## α-PbF2 [No. 62]
vdW-DF-cx results
conduction-band effective mass: 0.92 m_e

## CoNiO4 [No. 38]
rev-vdW-DF2 results
mass per unit volume: 5.585 g/cm^3
mean distance to the closest neighbouring atom: 1.852 Å
unit-cell parameter a: 3.849 Å
length of lattice vector b: 2.779 Å
unit cell dimension c: 10.10 Å
mean distance d_avg of the 6 nearest atoms from the Ni site: 1.905 Å

## ordered Sn0.5Ge0.25Si0.25 [No. 115], at 1.5 gigapascals
PBE+D3 results
volume: 28.0 Å³ per atom

## CaSnSe2 [No. 166]
revTPSS results
direction-averaged hole mass mh (harmonic mean): 0.288 m_e

## Ga7N4P3 [No. 160]
PBEsol results
volume: 14.8 Å³ per atom

## Hf2ZrVO8 [Pmm2]
revTPSS results
theoretical band-gap energy: 0.00 eV

## AuBe5-type ZrNi5 [No. 216], (111)-plane biaxial strain: -1.2%
LDA results
DOS within ~0.2 eV of EF: 1.176 states/eV per atom
spin polarisation in the vicinity of the Fermi level: -24.22 %
maximum site-projected spin moment: 0.262 Bohr magnetons

## B1 CsF, at 4 gigapascals
SevenNet-0 (machine-learned potential) results
volume: 24.7 Å³ per atom
lab value: CsF (Fm-3m) at ambient pressure: volume 27.11 Å³/atom (diffraction)